{"formula": "germanium disulfide (GeS2)", "sg": "P-4c2, tetragonal", "xc": "HSE06 hybrid DFT", "computed smallest valence-to-conduction band separation at the same k-point [eV]": 2.69}
{"formula": "MgZnGaSbN4", "sg": "Pc", "xc": "HSE06 hybrid DFT", "computed smallest valence-to-conduction band separation at the same k-point [eV]": 2.52}
{"formula": "Pb2WO5", "sg": "C2/m, monoclinic", "xc": "HSE06 hybrid DFT", "computed smallest valence-to-conduction band separation at the same k-point [eV]": 4.29, "computed Eg^SOC [eV]": 3.88, "lab value": "optical gap = 3.9 eV (at an unstated temperature, by ultraviolet and visible reflectance, on a powder); Pb2WO5 (C2/c): band gap = 3.4 eV (powder, UV/Vis reflectance edge)"}
{"formula": "LiScHf4Zr15O39", "sg": "P1, triclinic", "xc": "HSE06 hybrid DFT", "computed smallest valence-to-conduction band separation at the same k-point [eV]": 2.17}
{"formula": "La3AsTe3", "sg": "P213", "xc": "DFT (PBEsol)", "computed smallest valence-to-conduction band separation at the same k-point [eV]": 0.70}
{"formula": "wurtzite aluminum antimonide", "xc": "HSE06 hybrid DFT", "computed smallest valence-to-conduction band separation at the same k-point [eV]": 1.63, "computed Eg^SOC [eV]": 1.40, "lab value": "AlSb (F-43m): band gap = 1.6 eV (300 K); AlSb (zincblende, F-43m): smallest direct gap = 2.22 eV (298 K, electroreflectance)"}
{"formula": "Ca3Mn2Si3O12", "sg": "C2/c, monoclinic", "xc": "HSE06 hybrid DFT", "computed smallest valence-to-conduction band separation at the same k-point [eV]": 3.04, "ρ [g cm⁻³]": 3.83, "decomposition energy (negative if stable) [meV atom⁻¹]": 17}
{"formula": "K2Sn2O3", "sg": "R32, rhombohedral", "xc": "HSE06 hybrid DFT", "computed smallest valence-to-conduction band separation at the same k-point [eV]": 1.68, "computed Eg^SOC [eV]": 1.56}